First-principles data

Crystal  Symmetry  Case  Functional  Remark  Result  lab value
ordered Cd0.75Zn0.25Se0.625Te0.375  #156  -  Stillinger-Weber (force field)  -  shear modulus (Hill average) 24.86 GPa; Young's modulus (Hill average) 64.15 GPa; elastic constant C11 85.24 GPa; elastic constant C12 34.74 GPa; elastic constant C13 31.92 GPa; elastic constant C33 90.91 GPa  -
BaMgZnBi2  #36  -  DFT (r2SCAN)  -  volume 31 Å³ per atom  -
BaTiSb2  #63  -  DFT-PBEsol  -  volume 30 Å³ per atom  -
CsRuO3  #14  -  DFT (r2SCAN)  not the ground state; doubtful  largest spin moment on one atom 0.640 μB  -
Y5ScFe2O2  #38  -  MACE-MPA-0 (machine-learned potential)  -  bulk modulus 61 GPa  -
MoO2  Pa-3  -  OFR2  -  net moment 0.7 μB per atom  -
Mn2CoAl  #216  (110) plane strained biaxially by -1.5%  N12  doubtful  volume 11 Å³ per atom  -
C28H14Cl2N4  #2  (001) plane strained biaxially by +0.75%  rev-vdW-DF2  -  energy relative to the unstrained cell 0.053 meV/atom; mean in-plane stress, positive in tension 0.134 GPa  -
CoCrH6  #148  -  DFT (r2SCAN)  -  energy of formation 0.2 eV per atom  -
Y3TiO  #221  -  DFT-PBEsol  -  volume 21 Å³ per atom  -
gamma′-trinickel aluminide  -  -0.8% [111] uniaxial strain  vdW-DF2  -  volume 12 Å³ per atom  -
In3Ga2P5  I-4m2  -  DFT-PBEsol  -  hole mass (harmonic mean over directions) 0.151 m_e  -
CaZn2S3  #12  -  hybrid DFT (HSE06)  -  volume 19 Å³ per atom  -
Sc4GaC2Pb  #187  -  r2SCAN-L  -  volume 18 Å³ per atom  -
InGa4N2As3  #160  +1.2% [11-20] uniaxial strain  PBEsol+D3  -  calculated band gap 0.0 eV  -
U2Hf  #191  -  hybrid DFT (HSE06)  -  volume 20 Å³ per atom  -
Ge2HCl5  P21/c  -  DD-RSH-CAM  -  calculated smallest direct gap 7.442 eV  -
NiAuPd3Ga  #187  -  PET-OMat-S (machine-learned potential)  -  lowest optical phonon at the zone centre (negative if imaginary) -61.95 cm⁻¹  -
La2Zr2O7  Fd-3m  -  RS-DDH  -  calculated smallest direct gap 6.199 eV  -
MgAl2Te4  #97  at 4 GPa  DFT (LDA)  -  density of states within about 0.2 eV of the Fermi level 0.086 states/eV per atom  -
ScPt5Sb  P4/mmm  +3.6% uniaxial strain along [100]  HISS+SOC  -  volume 17 Å³ per atom  -
FeGa5  I4/mcm  -  DFT-PBEsol  -  lowest optical phonon at the zone centre (negative if imaginary) 52.65 cm⁻¹  -
Chevrel-phase Mo3Te4  -  +1% [0001] uniaxial strain  DFT-PBEsol  -  volume 25 Å³ per atom  unstrained Mo3Te4 (R-3): volume = 24.94 Å³/atom (293 K, diffraction)
lanthanum(III) hydride  #194  -  hybrid DFT (HSE06)  -  calculated smallest direct gap 2.986 eV  LaH3 (Fm-3m): optical gap = 1.87 eV